First-principles data

## ordered SrBr0.75Cl1.25 (space group Pm, #6)
hybrid DFT (HSE06) results
volume: 32.7 Å³ per atom

## rubidium scandium selenide RbScSe2 (space group R-3m, #166)
DFT (PBEsol) results
volume: 26.6 Å³ per atom

## cesium lithium phosphide CsLi2P (space group Pmmn, #59)
PET-OMat-S (machine-learned potential) results
volume: 25.4 Å³ per atom

## fluorite-type HgF2
SevenNet-l3i5 (machine-learned potential) results
volume: 15.0 Å³ per atom
measured: volume = 14.17 Å³/atom (diffraction)

## titanium zirconium molybdenum carbide TiZr3Mo2C3 (space group P3m1, #156)
DFT (PBEsol) results
volume: 14.4 Å³ per atom

## Mo6RhAl intermetallic (space group Pm-3, #200)
hybrid DFT (HSE06) results
volume: 14.9 Å³ per atom

## Ag2SnS2Te (space group Imm2, #44)
DFT (PBEsol) results
volume: 26.2 Å³ per atom

## SrGeS2 (space group R-3m, #166)
PET-OMat-S (machine-learned potential) results
volume: 24.2 Å³ per atom

## cadmium mercury telluride CdHg2Te3 (space group Cmc21, #36)
DFT-LDA results
volume: 33.6 Å³ per atom

## WCu2Ni intermetallic (space group I4/mmm, #139)
DFT (r2SCAN) results
volume: 12.2 Å³ per atom

## InGe2Te3 (space group P-3m1, #164)
DFT (PBEsol) results
volume: 26.8 Å³ per atom

## Rb2GeF2Cl4 (space group C2/m, #12)
DFT (r2SCAN) results
volume: 25.4 Å³ per atom